DFT results

Task: estimate the BEEF-vdW result for C6H8N2O2 (space group P21/c) (at 4.5 GPa).
Answer: cell volume per atom 7.8 Å³/atom
In experiments on C6H8N2O2 (P21/c) at ambient pressure, the volume is 9.13 Å³/atom (100 K, diffraction).

Q: What does TPSS give for GaInSbAs (space group Pmm2)?
A: The cell volume per atom is 29.3 Å³/atom.

Task: estimate the r2SCAN result for Ta6PdPt (space group Pm-3) (-0.8% uniaxial strain along [111]).
Answer: cell volume per atom 17.2 Å³/atom

Task: estimate the PBEsol result for SrAg2SnSe4 (space group I-42m).
Answer: cell volume per atom 26.0 Å³/atom